DFT-r2SCAN gives ZnGa3SnN5 in P21, #4 (temperature: 300) a lattice thermal conductivity along the c axis at 300 K (BTE, r2SCAN) of 51.44 W m⁻¹ K⁻¹. DFT-PBEsol predicts that orthorhombic ε-Ga2O3 has a minimum principal piezoelectric strain coefficient for a field along the polar axis of -4.2 pC/N, a max. thickness-shear k² of 8.0 %, a largest transverse piezoelectric stress coefficient e31,f of a film clamped in plane of 0.91 C m⁻² and a maximum piezoelectric energy-harvesting FOM (e31,f)²/(ε_0ε_r) of 4.6 GPa. DFT-r2SCAN predicts that AgP2 in P21/c, #14 has a net magnetization of 0.00 μ_B/atom. AMSET without the carriers' screening of phonons (r2SCAN's bands fitted to HSE06's, with spin-orbit coupling) predicts that Mg3ZnO4 in Pm-3m, #221 has an electron mobility at 900 K (AMSET) of 15 cm² V⁻¹ s⁻¹, a maximum n-type power factor at 900 K (AMSET) of 2.2 μW/(cm K²), an AMSET thermopower at n = 10¹⁹ cm⁻³ and T = 900 K of -260 μV K⁻¹, a peak n-type ZT at 900 K with an assumed lattice thermal conductivity of 0.16, a second-best-axis μ_n at 900 K computed with AMSET of 15 cm² V⁻¹ s⁻¹ and a Fröhlich scattering rate for electrons in the pristine material at 900 K of 357.1 per ps. vdW-DF-cx gives LaHBr2 in R3m a formation energy from the elements of -1.65 eV/atom. the Bethe-Salpeter equation (on r2SCAN's bands) predicts that hcp Xe in P63/mmc has a BSE binding energy of the lowest singlet exciton of 1.188 eV, a f_osc (first bright exciton, optimal polarization) of 17.7 per nm³, a total oscillator strength density of the lowest-lying bright exciton of 5.91 per nm³, an energy spacing from the lowest singlet exciton (S_1) to the first nondark one of 0.000 meV and an E(first bright exciton) − E(S_1) of 0.000 meV. Experiment gives Xe (fcc, Fm-3m) an exciton binding energy of 1.02 eV (Wannier series Rydberg from n>1 states; n=1 exciton deviates, exciton series spectra). DFT-r2SCAN gives a (131)-oriented surface of ScGe2 in Cmcm, #63 a specific surface energy of 1.14 J/m^2. DFT-r2SCAN predicts that LiLaPt2O6 in Pmn21, #31 has a formation energy from the elements of -1.55 eV/atom. DFT-r2SCAN gives a (310)-oriented surface of LiVO3 in C2/c, #15 (remark: perhaps lowered by a distortion) a specific surface energy of 0.71 J/m^2. DFT-r2SCAN predicts that a (311)-oriented surface of C54 NbSi2 has a specific surface energy of 1.92 J/m^2. r2SCAN+rVV10 with independent particles and G0W0's gap, where absorption reaches 1 per μm gives LiGaAs4 in P21/c, #14 (gap: G0W0, wavelength: 589, thickness: 30) (remark: by direct transitions alone, 0.42 eV above the indirect gap) a photon energy at which the absorption coefficient reaches 1 μm⁻¹ of 2.04 eV. DFT-r2SCAN predicts that Ac2Si2O7 in P21/c has a formation energy from the elements of -3.51 eV/atom. DFT-r2SCAN predicts that Y5Bi3O12 in Im-3m has a ρ_calc of 6.65 g/cc, an energy above the lowest-energy combination of other phases of 67 meV atom⁻¹ and a cohesive energy of 5.93 eV/atom. r2SCAN+U predicts that LiCuO2 in C2/m, #12 (temperature: 300) has a r2SCAN+U Boltzmann-transport lattice thermal conductivity κ_l along the highest-κ direction at 300 K of 33.03 W m⁻¹ K⁻¹, an orientation-averaged κ_ph at 300 K with all elements monoisotopic (Boltzmann transport, r2SCAN with a Hubbard U correction) of 15.65 W m⁻¹ K⁻¹, a four-phonon contribution to the total scattering rate of heat-carrying phonons at 300 K (BTE, r2SCAN+U) of 15.5 %, a thermal-conductivity-weighted median phonon mean free path Λ_50 at 300 K (Boltzmann transport, r2SCAN with Hubbard U) of 15.8 nm, a κ_L along a at 300 K (BTE, r2SCAN+U) of 6.16 W m⁻¹ K⁻¹ and a κ_lat,b (300 K, BTE, r²SCAN+U) of 33.03 W m⁻¹ K⁻¹. DFT-HSE06 predicts that LuMo5ReSe2S6 in P1, #1 has a calculated band gap E_g of 1.62 eV. r2SCAN+U predicts that Ni5O8 in P63mc, #186 has a calculated minimum direct band gap of 0.97 eV. DFT-r2SCAN predicts that Co2Al2Si in P-3m1, #164 has a net magnetization of 0.00 μ_B/atom. Boltzmann equation in the hybrid HSE06 gives Hf2TaO2N3 in Cmcm, #63 (temperature: 300, grain: 20) a direction-averaged lattice thermal conductivity κ_lat at 300 K from the HSE06 phonon BTE of 15.15 W m⁻¹ K⁻¹, a LTC in the most thermally resistive direction at 300 K from the phonon Boltzmann equation at the HSE06 level of 11.31 W m⁻¹ K⁻¹, a ratio of maximum to minimum directional lattice thermal conductivity at 300 K from the Boltzmann transport equation with HSE06 of 1.55, a HSE06-BTE average phonon linewidth normalized by frequency at 300 K of 1.40 %, an off-diagonal fraction κ_OD/κ_L at 300 K from phonon Boltzmann transport at the HSE06 level of 2.50 % and a directionally averaged HSE06 κ_L at 300 K with 20 nm grains of 5 W m⁻¹ K⁻¹. DFT-r2SCAN gives Sc3TiRh4AsTe3 in P-42m, #111 a cell volume per atom of 19.6 Å^3/atom. DFT-r2SCAN gives Heusler LiNi2Sn a net magnetization of 0.00 μ_B/atom. DFT-r2SCAN gives a (100)-oriented surface of WTc4Si3 in I4/mcm, #140 a specific surface energy of 2.26 J/m^2. DFT-HSE06 predicts that ZnSe (temperature: 300, grain: 20) has a lattice part of the thermal conductivity parallel to c at 300 K (Boltzmann transport theory, HSE06 hybrid DFT) of 19.24 W m⁻¹ K⁻¹. Measurements on it find a thermal conductivity of 18 W/(m K) (300 K, CVD material). Boltzmann transport with scattering in proportion to the density of states (r2SCAN's bands fitted to HSE06's, with spin-orbit coupling) predicts that La2GeS in I41/amd (temperature: 300, bands: hse06, doping: 20) has a thermoelectric power for 10²⁰ electrons/cm³ at 300 K assuming a relaxation time inversely proportional to the density of states of -1 μV K⁻¹ and a thermoelectric power for 10²⁰ holes/cm³ at 300 K in the DOS scattering model of -18 μV K⁻¹. r2SCAN+rVV10 predicts that KBa2Ag3Te6 in Pmmn has a width of the transparency window above the lowest plasmon of 0.02 eV, a width of the energy window where the principal components of Re ε differ in sign of 1.60 eV, a chroma C* of 16, a lightness index L* of 48, an a* value of 10 and a colour coordinate b* of -12. DFT-PBEsol predicts that PmAl2Ge2 in P-3m1, #164 has a bulk modulus B_0 of 77 GPa. DFT-r2SCAN gives the (310) surface of MgNb2Si2 in P4/mbm an E_vac − E_F of 3.99 eV. DFT-r2SCAN predicts that HfMn2Si2 in I4/mmm, #139 has a largest atomic magnetic moment of 2.28 μB, a volume magnetization μ_0M of 0.72 T, an absolute spin polarisation at the Fermi level of 12 % and a lowest energy among non-FM spin configurations, referenced to FM of 20 meV per magnetic atom. DFT-r2SCAN predicts that LiNi12O13 in R-3m has a largest atomic magnetic moment of 1.57 μB, a volume magnetization μ_0M of 0.00 T, an absolute spin polarisation at the Fermi level of 0.00 % and a lowest energy among non-FM spin configurations, referenced to FM of -135 meV per magnetic atom. DFT-r2SCAN predicts that Li10Ca9La6Mg4Au16Te15 in P4/mmm, #123 has a bulk modulus B_0 of 49 GPa. DFT-r2SCAN gives BiInO3 in R3c an electronic contribution to the dielectric constant from r2SCAN of 5.33. DFT-r2SCAN gives a (001)-oriented surface of Ni14BeGe5 in P4/nmm, #129 (no spin) a specific surface energy of 2.10 J/m^2. r2SCAN+U predicts that CdVO3 in Pnma, #62 has a cell volume per atom of 13.4 Å^3/atom. In the lab, CdVO3 (Pnma) shows a volume of 13.39 Å³/atom (diffraction).